Computed values

Nb3Ga (Pm-3m, No. 221) / DFT-PBEsol / cell volume per atom 17 Å^3/atom; vs experiment: Nb3Ga (Pm-3n): volume = 17.21 Å³/atom (diffraction)
ZnCd5Te6 (P31m), +2% biaxial strain in the (0001) plane, other dimensions held / WC / strain energy per atom 8.250 meV atom⁻¹ / average in-plane normal stress (+ tensile, − compressive) 1.927 GPa
PtCo3Si4 (Pm, No. 6) / GFN1-xTB (tight binding) / G_H 67.13 GPa / isotropic Young's modulus in the Voigt–Reuss–Hill (VRH) scheme 177.4 GPa / Poisson's ratio from the Hill-averaged bulk and shear moduli 0.322 / polycrystalline longitudinal sound velocity 5.822 km/s / isotropic aggregate V_S 2.985 km/s / Debye temperature Θ_D from the average sound velocity 419.7 K
VSiC2 (P3m1, No. 156) / PET-MAD-S 1.6 (machine-learned potential) / formation energy per atom -0.1 eV/atom
In2SbF, sheet / DFT-PBEsol (remark: doubtful) / directionally averaged hole effective mass (harmonic mean) 0.079 m_0
Te-I, uniaxial [1-100] strain of -3% / PBEsol+D4 / min. optical phonon freq. at Γ (imag. as negative) 76.35 cm⁻¹
Eu2CoAu8 (P4/mmm, No. 123) / PBE+U / a-axis length 4.056 Å / lattice parameter c 15.06 Å
Mn2NiCuSb2 (R3m, No. 160), uniaxial [0001] strain of +1.6% / DFT-PBE / net magnetic moment μ 1.5 μ_B/atom
NaLiTe (P4/nmm) / DFT-r2SCAN / Debye temperature Θ_D from the average sound velocity 240.8 K
ZrSSe (P-3m1, No. 164) / optB88-vdW / calculated band gap E_g 0.6 eV; vs experiment: band gap = 1.46 eV (single crystal, n-type, approximate)
Co7Ir3 (P3m1) / PET-OMat-S (machine-learned potential) / c44 91.34 GPa
VMn3O8 (R-3m, No. 166) / PBE+D3(BJ) / DOS within ~0.4 eV of E_F 0.311 states/eV per atom / maximum atom-resolved spin moment 2.886 μ_B
BiSbSeTe2, sheet / DFT-PBEsol / mean 2D Young's modulus 56.07 N/m
Li3PSeS3 (Amm2, No. 38) / MACE-MPA-0+D3(BJ) (machine-learned potential) / formation energy per atom -1.0 eV/atom
Si5C4Ge (I-4m2, No. 119), uniaxial [001] strain of +0.5% / MACE-MPA-0 (machine-learned potential) / strain energy per atom 0.175 meV atom⁻¹ / uniaxial stress (tension positive) 0.925 GPa
baddeleyite TiO2, (001) plane strained biaxially by +1.6% / DFT-PBEsol (remark: doubtful) / electron effective mass 1.85 m_0; vs experiment: unstrained TiO2 (anatase, I41/amd): electron mass = 1 m_e (smallest effective mass, slightly oxygen-deficient)
Ti2Ru3Al3 (P-4m2), -0.8% biaxial strain in the (100) plane / DFT-PBE / lattice parameter c 8.090 Å / crystallographic density D_x 6.839 g/cm³ / mean nearest-neighbour distance 2.659 Å / shortest Ti–X distance (X in the first shell) 2.630 Å / largest Ti–ligand distance in the first coordination shell 2.930 Å / out-of-plane strain ε_⊥ for the (100) orientation 1.179 %
InCrO3 (R3c, No. 161), (11-20) plane strained biaxially by +2% / DFT-r2SCAN / net magnetic moment μ 0.6 μ_B/atom
molybdenite (MoS2) (P63/mmc, No. 194), pressure: 1 GPa / DFT (LDA) / B_0 79 GPa; vs experiment: MoS2 (P63/mmc) at ambient pressure: bulk modulus = 53.4 GPa (powder, energy-dispersive synchrotron XRD in a diamond anvil cell)
Mg3FeSi2O8 (Pmc21, No. 26) / MACE-MPA-0 (machine-learned potential) / cell volume per atom 11 Å^3/atom
Mo4SSe7 (Pm, No. 6), uniaxial [100] strain of +1% / GLLB-SC / calculated band gap E_g 1.2 eV
HfV3O8 (C2/m, No. 12) / DFT (LDA) / net magnetic moment μ 0.2 μ_B/atom
Sr3Rh2S7 (I4/mmm, No. 139) / PET-OMat-S (machine-learned potential) (remark: without LO-TO splitting) / maximum zone-center phonon frequency (no LO-TO splitting) 358 cm⁻¹
AlN (Fm-3m), at 3 GPa / DFT-PBEsol / calculated minimum direct band gap 5.540 eV; vs experiment: AlN (F-43m): smallest direct gap = 5.93 eV (film, spectroscopic ellipsometry)